DFT results

Mg3As2 (No. 224) / GLLB-SC / computed electronic band gap: 2.05 eV [expt.: Mg3As2 (cubic, Ia-3): band gap = 2.6 eV]
CoNi2Al3 (No. 11) / revPBE / computed electronic band gap: 0.00 eV
Ti2Ag (I4/mmm), on the lattice of Zr2Ag / DFT-PBE / computed electronic band gap: 0.00 eV
Ga4SeS3 (No. 156) / HSE06@PBE / computed electronic band gap: 2.11 eV
anatase TiO2, 6 GPa / DFT-PBEsol / computed electronic band gap: 2.02 eV [expt.: TiO2 (anatase, I41/amd) at ambient pressure: band gap = 3.2 eV (bulk value)]
cubic CaF2, 2.5 GPa / B3LYP / computed electronic band gap: 9.95 eV [expt.: CaF2 (Fm-3m) at ambient pressure: optical gap = 11.11 eV (single crystal, synchrotron normal-incidence reflectance)]
BaTeF6 (No. 43) / HSE06@PBE / computed electronic band gap: 7.17 eV
B4N3Sb (Imm2) / PBE+D3 / computed electronic band gap: 0.00 eV
CuBiTe2 (No. 166), 1.5 GPa / DFT (r2SCAN) / computed electronic band gap: 0.00 eV
Zr2Rh4AlAs (No. 166), keeping the Zr2Rh4AlSb lattice / hybrid DFT (HSE06) (remark: doubtful: the step to a band edge, which was taken from another method's bands, may not hold here) / computed electronic band gap: 0.00 eV
Cd10SSe8Te (No. 8) / HSE06@PBE / computed electronic band gap: 1.14 eV
NaAgSc2Te4 (No. 123) / AM05 / computed electronic band gap: 0.00 eV
Pb2SiGe3 (No. 156), (0001) in-plane biaxial strain of +3%, no out-of-plane cell relaxation / SCAN / computed electronic band gap: 0.00 eV
LiSrIn3P4 (No. 215) / GW (G₀W₀@PBE) / computed electronic band gap: 0.85 eV
LiMn2S4 (No. 227), ε_[110] = -0.75%, uniaxial / DFT-PBE / computed electronic band gap: 0.00 eV
TaNbO5 (No. 6) / GW (G₀W₀@PBE) / computed electronic band gap: 3.02 eV
Y2GaAl3N6 (No. 156), keeping the Sc2GaAl3N6 lattice / DFT (LDA) / computed electronic band gap: 0.15 eV
beta-BiI, ε_[100] = +1.5%, uniaxial / PBE+D3(BJ) / computed electronic band gap: 0.65 eV [expt.: BiI (C2/m): band gap = 0.12 eV (at 316 K, by angle-resolved photoemission, on a single crystal)]
Al2PAs (R3m), -2.4% biaxial strain in the (11-20) plane / GW (G₀W₀@PBE) / computed electronic band gap: 1.73 eV
Cd2GeSiO6 (No. 146), ε_[0001] = +0.8%, uniaxial / hybrid DFT (HSE06) / computed electronic band gap: 3.74 eV
YScInN3 (P3m1), +1.5% biaxial strain in the (0001) plane / DFT (r2SCAN) / computed electronic band gap: 1.62 eV
CrFeO3 (No. 155), (11-20) in-plane biaxial strain of +2.25%, no out-of-plane cell relaxation / PW91 / computed electronic band gap: 0.50 eV [expt.: unstrained CrFeO3 (alloy, R-3c): band gap = 1.67 eV (diffuse reflectance at room temperature)]
Bi3Sb (No. 160), (0001) in-plane biaxial strain of +1.5%, no out-of-plane cell relaxation / B3LYP / computed electronic band gap: 0.00 eV
CdHgSSe (No. 160), uniaxial ε_[0001] = -1.5%, ε⊥ = 0 / hybrid DFT (HSE06) / computed electronic band gap: 0.48 eV
ZrGeO4 (No. 119) / DFT (r2SCAN) / computed electronic band gap: 3.57 eV
GaBP2 (No. 160), (0001)-plane biaxial strain: -2% / HSE06@PBE / computed electronic band gap: 0.84 eV
TlCu3HfSe4 (No. 215) / revPBE / computed electronic band gap: 1.69 eV
CsRbSr2I6 (No. 123), 2 GPa / HSE06@PBE / computed electronic band gap: 4.49 eV
LuTaO4 (No. 13) / DFT (r2SCAN) / computed electronic band gap: 4.87 eV
GeS (No. 160), ε_[0001] = -2%, uniaxial / DFT-PBE / computed electronic band gap: 0.47 eV [expt.: unstrained GeS (Pnma): band gap = 1.8 eV (300 K)]
PdPt2Te3 (No. 36) / revPBE / computed electronic band gap: 0.00 eV
HfZrW2Mo2 (No. 44), (001)-plane biaxial strain: +1.5% / SCAN / computed electronic band gap: 0.00 eV